Within PBEsol, Cd1 Cs2 K2 P2 [R-3m] (remark: doubtful) is found to have a relative permittivity ε_r (electronic contribution, averaged over directions) of 5.200, a mean phonon thermal conductivity κ_ph at a temperature of 300 K of 0.771 W m⁻¹ K⁻¹, an in-plane (⊥ c) lattice thermal conductivity at 300 K of 0.804 W m⁻¹ K⁻¹, a c-axis κ_lat at 300 K of 0.706 W m⁻¹ K⁻¹, an isotopically pure lattice thermal conductivity κ_pure at 300 K, averaged over x, y and z of 0.773 W m⁻¹ K⁻¹ and a zero-frequency electronic refractive index (directional average) of 2.280. B2 Ru2 Tb1 [I4/mmm] was studied in r2SCAN, where its enthalpy of formation equals -0.53 eV atom⁻¹. In1 Pt1 Sc1 [P-62m] was studied in HISS+SOC, where its volume per atom equals 19.2 A^3/atom. Within LDA, ZnBiI [Cmcm] is found to have a volume per atom of 33.5 A^3/atom. Within PBEsol, Ga3 Si2 Sr3 Zn1 [P-62m] is found to have a volume per atom of 22.4 A^3/atom. Within HSE06, Ag1 Al3 Ni1 Pt1 [P4mm] (constrained to the PtNiCuAl3 lattice) is found to have a frequency of the lowest Γ-point optical mode (negative values denote imaginary frequencies) of 85.73 1/cm. Within rVV10, YCl [C2/m] is found to have an a-axis length of 6.461 Å, a b lattice parameter of 3.730 Å, a lattice constant c of 9.528 Å, a ρ_calc of 3.693 g/cm3, a mean NN distance of 2.787 Å and an average distance d_avg from Y to the 3 nearest atoms of 2.787 Å. Within PET-OMAD-S (machine-learned potential), Cu1 Ir3 Y4 [Im-3m] is found to have a volume per atom of 19.5 A^3/atom. Within HSE06, copper tantalum selenide [P-43m] is found to have a theoretical E_gap of 1.20 eV. In the lab, it shows a band gap of 2.35 eV. F4 H2 Hg1 [C2/m] (at p = 6 GPa) was studied in QSGW, where its theoretical E_g (direct) equals 7.489 eV. Within PBEsol, β-gallium(III) selenide (biaxially strained by +0.8% in the (001) plane) (remark: doubtful) is found to have a static relative permittivity of 12.2. In2Ti2O7 [C2/m] was studied in PBEsol+DMFT, where its largest long-lived d-shell local moment in the paramagnetic state equals 0.033 μB and its instantaneous d-shell moment (maximum over sites) equals 1.196 μB.